Calculated properties

DFT (r2SCAN) gives LaCu2Zn2 (I4/mmm) (ε_biax = +3% in the (110) plane) a lattice constant a of 4.085 Å, a lattice constant c of 10.99 Å, a density of 7.204 g/cm³, a mean distance to the nearest neighbour of 2.629 Å, a shortest distance from Zn to its first shell of neighbours of 2.524 Å and a longest distance from Zn to its first shell of neighbours of 2.524 Å.

DFT (r2SCAN) gives GaAlN2 (R-3m) (external pressure of 3 GPa) a lattice constant a of 2.911 Å, a lattice constant c of 14.27 Å, a density of 5.935 g/cm³, a mean distance to the nearest neighbour of 2.044 Å, a shortest distance from N to its first shell of neighbours of 2.029 Å and a longest distance from N to its first shell of neighbours of 2.089 Å.

r2SCAN+D3(BJ) gives BiAsSe3 (R3m) (at 3 GPa) a lattice constant a of 3.900 Å, a lattice constant c of 27.55 Å, a density of 7.151 g/cm³ and a mean distance to the nearest neighbour of 2.734 Å.

DFT (r2SCAN) gives L10 AuCu (-2.4% uniaxial deformation along [001]) (remark: doubtful: the k-mesh, or the interpolation on it, may be too coarse) a lattice constant a of 2.841 Å, a lattice constant c of 3.599 Å, a longest distance from Cu to its first shell of neighbours of 2.841 Å and a mean transverse strain of 1.205 %. In the lab, unstrained AuCu (P4/mmm) shows a = 2.8, c = 3.67 Å (diffraction).

r2SCAN+D3(BJ) predicts that W3MoS3Se5 (P3m1) (ε_biax = -2% in the (0001) plane) has a lattice constant a of 3.182 Å, a lattice constant c of 25.85 Å, a density of 8.341 g/cm³, a mean distance to the nearest neighbour of 2.454 Å, a shortest distance from Se to its first shell of neighbours of 2.502 Å and a longest distance from Se to its first shell of neighbours of 2.514 Å.

DFT (r2SCAN) gives cobalt monogermanide (Pnma) a lattice constant a of 5.354 Å, a lattice constant b of 3.145 Å, a lattice constant c of 6.094 Å, a density of 8.516 g/cm³, a mean distance to the nearest neighbour of 2.324 Å and a mean distance from Co to its 6 nearest neighbours of 2.383 Å. As measured, CoGe (Ni3Sn4 type, C2/m) has a density of 8.24 g/cm³ (pycnometric).

DFT (r2SCAN) predicts that InAlP2 (R3m) (ε_biax = +2% in the (11-20) plane) has a lattice constant a of 4.070 Å, a lattice constant c of 40.31 Å, a density of 3.568 g/cm³, a mean distance to the nearest neighbour of 2.450 Å, a shortest distance from Al to its first shell of neighbours of 2.387 Å and a longest distance from Al to its first shell of neighbours of 2.474 Å.

DFT (r2SCAN) gives Ga2Al2As3Sb (Amm2) a lattice constant a of 4.103 Å, a lattice constant b of 8.207 Å, a lattice constant c of 11.58 Å, a density of 4.599 g/cm³ and a mean distance to the nearest neighbour of 2.483 Å.

DFT (r2SCAN) gives SrAl2Te4 (P4/nbm) (ε_biax = -3% in the (110) plane) a lattice constant a of 8.341 Å, a lattice constant c of 6.536 Å, a density of 4.768 g/cm³, a mean distance to the nearest neighbour of 2.734 Å, a shortest distance from Sr to its first shell of neighbours of 3.448 Å and a longest distance from Sr to its first shell of neighbours of 3.534 Å.

hybrid DFT (HSE06) predicts that Ga5P2As3 (Cm) (at 6 GPa) has a lattice constant a of 12.83 Å, a lattice constant b of 3.869 Å, a lattice constant c of 9.476 Å, a density of 5.153 g/cm³, a mean distance to the nearest neighbour of 2.344 Å and a mean distance from the Ga site to its 4 nearest neighbours of 2.370 Å.

DFT (r2SCAN) predicts that Ta2Mo2CN (P-3m1) has a lattice constant a of 3.097 Å, a lattice constant c of 9.435 Å, a density of 12.28 g/cm³ and a mean distance to the nearest neighbour of 2.142 Å.

DFT (r2SCAN) gives NaAg3HfS4 (P-43m) a lattice constant a of 6.108 Å, a density of 4.762 g/cm³, a mean distance to the nearest neighbour of 2.520 Å, a shortest distance from S to its first shell of neighbours of 2.415 Å and a longest distance from S to its first shell of neighbours of 2.874 Å.

rVV10 gives TiSn3S3Se5 (P3m1) a lattice constant a of 3.787 Å, a lattice constant c of 23.95 Å, a density of 4.997 g/cm³, a mean distance to the nearest neighbour of 2.661 Å, a shortest distance from S to its first shell of neighbours of 2.493 Å and a longest distance from S to its first shell of neighbours of 2.644 Å.

DFT (r2SCAN) gives Ba2AgP (R3m) a lattice constant a of 4.663 Å, a lattice constant c of 24.51 Å, a density of 4.462 g/cm³ and a mean distance to the nearest neighbour of 3.278 Å.

DFT (r2SCAN) gives Ti2WRh (P4/mmm) a lattice constant a of 3.109 Å, a lattice constant c of 6.318 Å, a density of 10.40 g/cm³ and a mean distance to the nearest neighbour of 2.706 Å.

hybrid DFT (HSE06) gives sodium nitrate (R32) a lattice constant a of 5.059 Å, a lattice constant c of 8.840 Å, a density of 2.161 g/cm³ and a mean distance to the nearest neighbour of 1.486 Å. When NaNO3 (R-3c) is measured, the density is 2.27 g/cm³ (293 K).

DFT (r2SCAN) gives SrCo2Ge2 (I4/mmm) a lattice constant a of 3.988 Å, a lattice constant c of 10.98 Å, a density of 6.674 g/cm³ and a mean distance to the nearest neighbour of 2.497 Å. Experiment gives it a = 4.08, c = 10.65 Å.

DFT (PBEsol) predicts that MgGeN2 (R-3m) (+1% uniaxial strain along [11-20]) has a lattice constant a of 2.965 Å, a lattice constant c of 14.90 Å, a density of 5.453 g/cm³, a mean distance to the nearest neighbour of 2.068 Å, a shortest distance from Ge to its first shell of neighbours of 2.028 Å and a longest distance from Ge to its first shell of neighbours of 2.053 Å. Experiment gives unstrained MgGeN2 (Pna21) a density of 4.41 g/cm³ (X-ray density, X-ray powder diffraction).

DFT (r2SCAN) predicts that tetragonal palladium oxide has a lattice constant a of 3.056 Å, a lattice constant c of 5.371 Å, a density of 8.105 g/cm³ and a mean distance to the nearest neighbour of 2.034 Å. When it is measured, a = 3.036, c = 5.327 Å (0% H2O end of hydrated oxide series, X-ray diffraction) and the density is 8.3 g/cm³.

hybrid DFT (HSE06) predicts that K2MgSiS4 (I-42m) has a lattice constant a of 7.763 Å, a lattice constant c of 6.328 Å, a density of 2.254 g/cm³ and a mean distance to the nearest neighbour of 2.442 Å.

DFT (r2SCAN) predicts that CaZnSi (Cmcm) has a lattice constant a of 4.191 Å, a lattice constant b of 7.265 Å, a lattice constant c of 8.295 Å, a density of 3.512 g/cm³, a mean distance to the nearest neighbour of 2.675 Å and a mean distance from Zn to its 3 nearest neighbours of 2.421 Å.

DFT (r2SCAN) gives Al2BPAs2 (P3m1) (ε_biax = +0.5% in the (0001) plane) a lattice constant a of 3.777 Å, a lattice constant c of 9.363 Å, a density of 3.526 g/cm³, a mean distance to the nearest neighbour of 2.255 Å, a shortest distance from Al to its first shell of neighbours of 2.363 Å and a longest distance from Al to its first shell of neighbours of 2.428 Å.

DFT (r2SCAN) gives Pb2SiGe3 (Cm) a lattice constant a of 14.11 Å, a lattice constant b of 4.276 Å, a lattice constant c of 6.111 Å, a density of 6.574 g/cm³, a mean distance to the nearest neighbour of 2.511 Å and a β of the conventional cell of 115.2 °.

r2SCAN+D3(BJ) gives W2Mo2S7Se (P3m1) (ε_biax = +0.75% in the (0001) plane) a lattice constant a of 3.207 Å, a lattice constant c of 24.86 Å, a density of 6.471 g/cm³, a mean distance to the nearest neighbour of 2.419 Å, a shortest distance from Mo to its first shell of neighbours of 2.401 Å and a longest distance from Mo to its first shell of neighbours of 2.513 Å.